| Crystal | Symmetry | Case | Theory | Remark | Result | expt. |
|---|---|---|---|---|---|---|
| BiBr2CuI2 | P2/m | under 6 GPa | r2SCAN+rVV10 | - | theoretical lowest direct bandgap 0.791 eV | - |
| AlInO3 | P63/mmc | - | PBEsol | - | harmonic mean of the directional hole effective masses 1.442 m_e | - |
| tetragonal magnesium fluoride | - | under 2.5 GPa | MACE-MPA-0 (machine-learned potential) | - | volume per atom 11.1 Å³/atom | MgF2 (P42/mnm) at ambient pressure: volume 10.87 Å³/atom (diffraction) |
| Ge2N4Si | P21/m | - | rVV10 | doubtful: it includes the strain energy of another functional's geometry | ΔEf -0.40 eV atom⁻¹ | - |
| Cd3Mg4O7 | Imm2 | under uniaxial strain of -1% in the [010] direction | PET-OMat-S (machine-learned potential) | - | volume per atom 14.1 Å³/atom | - |
| niobium metal (Nb) | Fm-3m | - | r2SCAN | doubtful: it includes the strain energy of another functional's geometry | energy relative to the body-centred cubic (bcc) structure 326.6 meV per atom | - |
| Sb2Sc3W3 | Amm2 | under 2 GPa | revPBE | - | theoretical E_gap 0.00 eV | - |
| V3Ge | P63/mmc | - | PBEsol | - | mean density of states in a window of roughly ±0.2 eV centred on EF 1.468 states/eV per atom; degree of spin polarisation around EF -1.88 %; highest spin moment of any atom 0.032 μB | - |